Formula	Symmetry	Case	Functional	Remark	Result	observed
Co3 Mg1 O4	Pm	-	rigid-ion Morse (force field)	-	lowest optical phonon at the zone centre (negative if imaginary) 94.30 cm⁻¹	-
Te2 Zr1	-	freestanding sheet, biaxial strain ε_∥ = +3%	GGA-PBE	-	lowest optical phonon at the zone centre (negative if imaginary) 96.28 cm⁻¹	-
C2 Mg1 Sc2	P6̄m2	biaxial ε_∥ = +1%, (0001) plane	AM05	-	lowest optical phonon at the zone centre (negative if imaginary) 107.1 cm⁻¹	-
HfRe2	P63/mmc	+1.5% biaxial strain in the (0001) plane, other dimensions held	GGA-PBEsol	-	lowest optical phonon at the zone centre (negative if imaginary) 67.94 cm⁻¹	-
Bi2 O6 Sr1	P3̄1m	under uniaxial strain of +3% in the [0001] direction	BLYP	-	lowest optical phonon at the zone centre (negative if imaginary) 70.48 cm⁻¹	-
N3 Sc2 Y1	P3̄m1	-	GGA-PBEsol	-	lowest optical phonon at the zone centre (negative if imaginary) 152.6 cm⁻¹	-
wurtzite ZnS	P63mc	+1.2% shear strain between [11-20] and [1-100]	Stillinger-Weber (force field)	-	lowest optical phonon at the zone centre (negative if imaginary) 84.77 cm⁻¹	-
moncheite (PtTe₂)	-	-	PBE+D3(BJ)	-	lowest optical phonon at the zone centre (negative if imaginary) 103.2 cm⁻¹	-
Cu3Au-type PtCu₃	-	-	GGA-PBE	-	lowest optical phonon at the zone centre (negative if imaginary) 134.9 cm⁻¹	-
ordered PbZr₀.₅Ti₀.₅O₃	Pmm2	initial symmetry Pmm2	GGA-PBE	-	lowest optical phonon at the zone centre (negative if imaginary) 45.22 cm⁻¹; mean electronic relative permittivity 6.145; long-wavelength refractive index (mean over directions) 2.479	PbZr0.5Ti0.5O3 (alloy, P4mm): refractive index = 2.54 (film, ellipsometry at 633 nm); PbZr0.5Ti0.5O3 (perovskite, P4mm): electronic permittivity = 5.64 (film, spectroscopic ellipsometry)
ordered ZrS₀.₅Se₁.₅	P3m1	-	GFN1-xTB (tight binding)	doubtful: it relaxed to a cell whose proportions differ from the given one's by over 8%	lowest optical phonon at the zone centre (negative if imaginary) 23.80 cm⁻¹	-
B1 N3 Sc2	C2/m	-	PET-OMat-S (machine-learned potential)	-	lowest optical phonon at the zone centre (negative if imaginary) -107.7 cm⁻¹	-